Crystal & Space group & Case & expt. & Theory & Remark & Result \\
\hline
Ba$_2$HfO$_4$ & I4/mmm & - & - & HSE06@PBE & - & calculated maximum gap around the Fermi energy 5.014 eV; calculated energy separation between the highest filled and lowest empty states 5.014 eV \\
ordered Mg$_{0.75}$Cd$_{0.25}$ & - & slab cut parallel to the (0001) plane, ca. 10 Å thick, outermost cadmium exchanged for lead & - & optB86b-vdW & - & workfunction 3.8 eV \\
RuRhAl2 & P4/mmm & - & - & rSCAN & doubtful & DOS within ~0.4 eV of E$_F$ 0.357 states/eV per atom \\
NaLiTaNbS6 & R3 & - & - & MACE-MPA-0 (machine-learned potential) & - & C$_{11}$ 60.74 GPa; C$_{12}$ 37.20 GPa; C$_{13}$ 28.17 GPa; C$_{33}$ 71.94 GPa; C$_{44}$ -10.01 GPa; highest Γ-point phonon frequency of the simulation cell 438.7 cm⁻¹ \\
hexagonal MoTe$_2$ & - & $\mathrm{W_{Mo}}$ defect, +2% biaxial strain in the (0001) plane, 1/8 doping & - & LDA & doubtful: it includes the strain energy of another functional's geometry & substitution energy E$_{sub}$ 0.6 eV \\
ZrSe$_2$ & - & 2D sheet & - & PBE & - & ionization energy 5.6 eV \\
SnGeSb$_4$Te$_8$ & Cm & 2D sheet, 1 layer thick & - & r2SCAN & doubtful & ionization energy 5.1 eV \\
matlockite-type BiOI & - & 2D sheet, 3 ML & - & PBE+D3(BJ) & - & mean nearest-neighbour distance 2.692 Å; vertical distance between the top and bottom atoms 24.45 Å; average spacing between neighboring layers 9.136 Å \\
Al2GaNP2 & P3m1 & (11-20) surface, 5.5 Å film & - & PBE & - & ionization energy 5.2 eV \\
TiMoC2 & R-3m & (11-20) surface, 4.5 Å film & - & LDA & - & calculated band gap E$_g$ 0.0 eV \\
PbCdSeTe & R3m & - & - & LDA & doubtful: the gap is so narrow that the bands may be crossed or inverted & calculated direct band gap 0.749 eV \\
TiNbSi4 & Amm2 & - & - & PBEsol & - & volume per atom 14 Å3/atom \\
HfNbSe4 & P2/m & sheet, 2 layers & - & PBEsol & - & workfunction 5.1 eV \\
Al2O3 & - & (100) film, about 12 Å thick, with Ga for the outermost Al & - & HSE06@PBE & - & CBM depth below vacuum 3.0 eV \\
9R-ZnS & R3m & $\mathrm{Ga_{Zn}}$ defect (site 2 of 3), x_Ga = 8.33% & - & PBE & - & unit-cell edge length a 3.866 Å; lattice parameter c 28.51 Å; avg. dopant–NN distance (4 neighbors) 2.454 Å; lattice volume change on a per-atom basis 1.829 % \\
rock salt PbSe & Fm$\bar{3}$m & - & volume = 28.45 Å³/atom (120 K, diffraction) & PET-MAD-S 1.6 (machine-learned potential) & - & volume per atom 30 Å3/atom \\